- HfZrGeSiO8 (#82): DFT (PBE) (remark: doubtful: it includes the strain energy of another functional's geometry) formation energy from the elements -2.8 eV per atom
- Sc2SeTeS, 2D form: DFT (PBEsol) formation energy from the elements -1.5 eV per atom
- PtNi3 (C2/m): SevenNet-0 (machine-learned potential) formation energy from the elements 0.0 eV per atom
- In2Al2AsSb3 (Pmm2): DFT (PBEsol) (remark: doubtful: it includes the strain energy of another functional's geometry) formation energy from the elements -0.1 eV per atom
- ilmenite-type ZnGeO3 (#148): DFT-LDA (remark: doubtful: it includes the strain energy of another functional's geometry) formation energy from the elements -1.9 eV per atom
- CdZn2SSe2 (#8): DFT-LDA (remark: doubtful: it includes the strain energy of another functional's geometry) formation energy from the elements -0.6 eV per atom
- Ru2GeSi (#4): optB86b-vdW (remark: doubtful: it includes the strain energy of another functional's geometry) formation energy from the elements -0.4 eV per atom
- Hf3AlN (#63): PET-OMAD-S (machine-learned potential) formation energy from the elements -1.0 eV per atom
- CsRbCl2 (#164): r2SCAN meta-GGA (remark: doubtful: it includes the strain energy of another functional's geometry) formation energy from the elements -2.2 eV per atom
- CuGaW2O8 (#3): PW91 (remark: doubtful: it includes the strain energy of another functional's geometry) formation energy from the elements -1.9 eV per atom
- B2 ScRu (Pm-3m): r2SCAN meta-GGA (remark: doubtful: it includes the strain energy of another functional's geometry) formation energy from the elements -0.6 eV per atom; vs measured: formation enthalpy -89 kJ/mol, or -0.461 eV per atom (give or take 0.023, by direct synthesis calorimetry)
- WMoO6 (#85): DFT (PBEsol) formation energy from the elements -2.1 eV per atom
- Ga3AlP2As2 (#8): DFT (PBE) (remark: doubtful: it includes the strain energy of another functional's geometry) formation energy from the elements -0.4 eV per atom
- Ba2TiSnO6 (#123): rSCAN (remark: doubtful: it includes the strain energy of another functional's geometry) formation energy from the elements -3.0 eV per atom
- GeSi5P7N (#6): DFT (PBE) formation energy from the elements -0.2 eV per atom
- MgZn5O6 (P31m): optB88-vdW formation energy from the elements -2.0 eV per atom
- sulvanite-type Cu3TaSe4: rev-vdW-DF2 (remark: doubtful: it includes the strain energy of another functional's geometry) formation energy from the elements -0.5 eV per atom
- NbSSe (#160), 2D form, 1 layer thick: MS2 (remark: doubtful: it includes the strain energy of another functional's geometry) formation energy from the elements -1.0 eV per atom
- MoSeTe (#164): rev-vdW-DF2 formation energy from the elements -0.4 eV per atom
- Bi4SeS5 (#6): revPBE+D3 (remark: doubtful: it includes the strain energy of another functional's geometry) formation energy from the elements -0.4 eV per atom
- Ba2CaMoO6 (Fm-3m): DFT (PBE) (remark: doubtful: it includes the strain energy of another functional's geometry) formation energy from the elements -2.7 eV per atom
- Zn2PI (#160): SevenNet-l3i5+D3(BJ) (machine-learned potential) formation energy from the elements -0.4 eV per atom
- AlCu (#187): DFT (PBE) (remark: doubtful: it includes the strain energy of another functional's geometry) formation energy from the elements -0.1 eV per atom; vs measured: AlCu (C2/m): formation enthalpy -9.8 kcal/mol, or -0.212 eV/atom (298 K)
- NbO (#221): SevenNet-0 (machine-learned potential) formation energy from the elements -2.0 eV per atom; vs measured: formation enthalpy -419.7 kJ/mol (298 K)
- BaSeS3 (P21/m): DFT (PBEsol) formation energy from the elements -0.8 eV per atom
- Ga2SeS (P-3m1), sheet, 1 layer: PET-OMAD-S+D3(BJ) (machine-learned potential) formation energy from the elements -0.5 eV per atom
- K2BiNbO6 (#225): DFT (PBE) formation energy from the elements -1.8 eV per atom
- BiSbTe3 (P21/m), sheet, 1 layer: PBE+D3(BJ) formation energy from the elements -0.1 eV per atom
- ScV4N5 (P4/mmm): SevenNet-0 (machine-learned potential) formation energy from the elements -0.6 eV per atom
- PdRuIrNiSi8 (#10): DFT (PBEsol) formation energy from the elements -0.4 eV per atom
- CoNiO4 (#10): DFT (PBEsol) (remark: doubtful: it includes the strain energy of another functional's geometry) formation energy from the elements -0.9 eV per atom
- LuScTaNbO8 (#3): SevenNet-0 (machine-learned potential) formation energy from the elements -3.2 eV per atom